tetragonal Sr2GaNbO6 [#123] / SevenNet-l3i5 (machine-learned potential) / arithmetic mean of the Voigt and Reuss shear moduli 86.07 GPa / isotropic Young's modulus in the Voigt–Reuss–Hill (VRH) scheme 217.5 GPa / elastic stiffness coefficient c11 307.8 GPa / elastic stiffness coefficient c12 92.22 GPa / elastic stiffness coefficient c13 92.63 GPa / elastic stiffness coefficient c33 223.0 GPa
tetragonal KO4Br [#88] / DFT (PBEsol) / directional harmonic mean hole mass ⟨1/mh*⟩⁻¹ 6.742 mₑ
HfSnSSe3 [P3m1], +1.5% biaxial strain in the (0001) plane / PBE+D3(BJ) / a 3.798 Å / lattice parameter c 11.95 Å / mass per unit volume 6.295 g/cc / average distance from each atom to its closest neighbor 2.664 Å / shortest S–neighbor distance in the first coordination shell 2.564 Å / distance from S to its farthest first-shell neighbor 2.564 Å
rhombohedral TiMoCN [#160], with the lattice vectors of TiZrCN / DFT (PBEsol) / DOS near EF (about ±0.2 eV) 0.443 states/eV per atom / mean magnitude of the group velocity on the Fermi surface 4.512 10⁵ m/s
In2AuSb3 [P-3m1] / revPBE+D3(BJ) / enthalpy of formation -0.01 eV atom⁻¹
CoPt2NiSi2 [R3m], at 6 GPa / r2SCAN meta-GGA / (V − V0)/V0 -2.871 %
trigonal Te [P3121] / DFT-LDA (remark: without LO-TO splitting) / ω_max(Γ) 125 cm^-1 [lab value: highest zone-centre phonon = 142 cm⁻¹ (Raman)]
trigonal Ga2InN3 [#164], under uniaxial strain of -2% in the [11-20] direction / DFT (PBE) / average transverse strain 0.618 %
rock-salt yttrium arsenide / DFT (PBE) / mass per unit volume 5.502 g/cc / average distance from each atom to its closest neighbor 2.913 Å / a 5.826 Å / ⟨dNN⟩ (As site, 6-fold coordination) 2.913 Å [lab value: density = 5.59 g/cm³ (298 K), a = 5.786 Å (diffraction)]
tetragonal MgZnO2 [#115], under biaxial strain of -1.2% in the (001) plane / rigid-ion Morse (force field) / V/N 11.8 A^3/atom
rhombohedral InScZnO4 [#160] / DFT (PBEsol) (remark: without LO-TO splitting) / ω_max(Γ) 625 cm^-1
tetragonal Sr2TiSnO6 [#99], under biaxial strain of +2.25% in the (001) plane / DFT-LDA / strain along the (001) plane normal -1.520 %
tetragonal HgBa2CuO4 [#123], under biaxial strain of -1.5% in the (001) plane / MACE-MPA-0 (machine-learned potential) / min. optical phonon freq. at Γ (imag. as negative) 49.61 cm^-1
tetragonal BaZrO2I2 [#99], with the lattice vectors of SrZrO2I2 / DFT (PBE) / theoretical bandgap 1.04 eV
rhombohedral ScAlN2 [#166] / DFT (PBEsol) / enthalpy of formation -1.67 eV atom⁻¹
Nb5C6 [P63/mcm], +5.4% shear strain between [11-20] and [0001] / PET-OMat-S (machine-learned potential) / strain energy 13.10 meV/atom / shear stress σs 6.412 GPa
tetragonal Th2N2S [#139] / DFT-LDA / theoretical bandgap 1.83 eV
orthorhombic Mo3ReS8 [#44], under an applied pressure of 2 GPa / PBE+D3(BJ) / theoretical bandgap 0.00 eV
half-Heusler MgNiBi, under an applied pressure of 1 GPa / CHGNet 0.3.0 (machine-learned potential) / V/N 20.2 A^3/atom
cubic lanthanum hexaboride [#221] / DFT (PBEsol) / DOS near EF (about ±0.2 eV) 0.129 states/eV per atom / arithmetic mean of the Voigt and Reuss shear moduli 134.4 GPa / isotropic Young's modulus in the Voigt–Reuss–Hill (VRH) scheme 323.2 GPa / elastic stiffness coefficient c11 489.5 GPa / elastic stiffness coefficient c12 26.91 GPa / elastic stiffness coefficient c44 91.91 GPa [lab value: Young's modulus = 478.56 GPa (293 K), C11 = 453 GPa, C12 = 18.2 GPa (single crystal, 300 K, sound velocity), C44 = 90.1 GPa (single crystal, 300 K, sound velocity)]
tetragonal CdCuO2 [#123] / DFT (PBEsol) / B0 162 GPa
hexagonal HgZn2S3 [#186] / PBE+D3 / theoretical bandgap 0.93 eV
Cu3Cl2Br [Immm] / PET-OMat-S (machine-learned potential) / min. optical phonon freq. at Γ (imag. as negative) -47.88 cm^-1
CuTaS3 [Pnma], +0.5% biaxial strain in the (001) plane / MACE-MPA-0 (machine-learned potential) / strain energy 0.301 meV/atom / ⟨σ∥⟩ (tension positive) 0.470 GPa
orthorhombic tantala [#59] / HSE06@PBE / theoretical bandgap 4.09 eV [lab value: Ta2O5 (Amm2): band gap = 4.0 eV (powder, diffuse reflectance)]
hexagonal CsSr2AsI2 [#187] / GW (G0W0@PBE) / theoretical bandgap 1.28 eV
tetragonal AgCuAu [#107] / PET-OMAD-S (machine-learned potential) (remark: without LO-TO splitting) / ω_max(Γ) 200 cm^-1
orthorhombic Cs2PtBr3F3 [#42], with the lattice vectors of Cs2PtCl3F3 / PBE0 / theoretical bandgap 2.98 eV
orthorhombic ZrVSi2 [#26], with the lattice vectors of ZrTiSi2 / DFT (PBE) / DOS near EF (about ±0.2 eV) 0.727 states/eV per atom
LaZn [Pm-3m] / rSCAN / V/N 26.4 A^3/atom [lab value: volume = 26.37 Å³/atom (diffraction)]
MgPbO2, two-dimensional crystal, biaxial in-plane strain ε = -3% / rSCAN / theoretical smallest valence-to-conduction band gap at the same k-point 3.610 eV
YFeO3 [R-3c] / DFT (PBEsol) / V/N 10.4 A^3/atom [lab value: YFeO3 (Pnma): volume = 11.19 Å³/atom (diffraction)]